DFT results

DFT-r2SCAN predicts that Ti$_2$Ir$_2$Au$_2$Al in Immm, orthorhombic has a volume of 15.3 Å³/atom. DFT-PBEsol gives MgPt3 in Pm-3m a volume of 14.9 Å³/atom. In experiments on MgPt3 (P4/mmm), the volume is 14.00 Å³/atom (diffraction). DFT-r2SCAN predicts that Mg$_4$InGa$_7$Te$_{16}$ in P$\bar{4}$, tetragonal has a volume of 33.2 Å³/atom. r2SCAN+U gives FeSbO$_3$ in P2$_1$/c, monoclinic a volume of 13.2 Å³/atom. DFT-r2SCAN gives nordenskiöldine (CaSn(BO$_3$)$_2$) a volume of 11.0 Å³/atom. In experiments on it, the volume is 10.96 Å³/atom (diffraction). DFT-r2SCAN predicts that Y5Ge3C in P63/mcm has a volume of 22.6 Å³/atom. DFT-r2SCAN gives Ni$_3$Ga$_3$Al in Ia$\bar{3}$d, cubic a volume of 13.0 Å³/atom. DFT-r2SCAN predicts that CuAlO$_2$ in I$\bar{4}$m2, tetragonal has a volume of 12.5 Å³/atom. Experiment gives CuAlO2 (R-3m) a volume of 10.04 Å³/atom (diffraction). DFT-r2SCAN predicts that CaCu5V2O12 in Pn-3 has a volume of 9.6 Å³/atom. DFT-r2SCAN predicts that NaLa2SbO6 in P21/c has a volume of 13.9 Å³/atom. DFT-r2SCAN predicts that K$_2$NaNbF$_6$ in I4/m, tetragonal has a volume of 15.3 Å³/atom. r2SCAN+rVV10 gives BeZn3 in P63/mmc a volume of 12.5 Å³/atom. DFT-r2SCAN predicts that Zr$_2$W$_3$Re in P4$_3$32, cubic has a volume of 18.2 Å³/atom. DFT-r2SCAN predicts that Ca$_2$IrTaO$_6$ in P2$_1$/c, monoclinic has a volume of 11.8 Å³/atom. DFT-r2SCAN predicts that Ag in Fm-3m has a volume of 17.3 Å³/atom. As measured, Ag (Fm-3m) has a volume of 17.06 Å³/atom (diffraction). DFT-r2SCAN predicts that Ti$_2$Os$_3$Si in Immm, orthorhombic has a volume of 13.9 Å³/atom.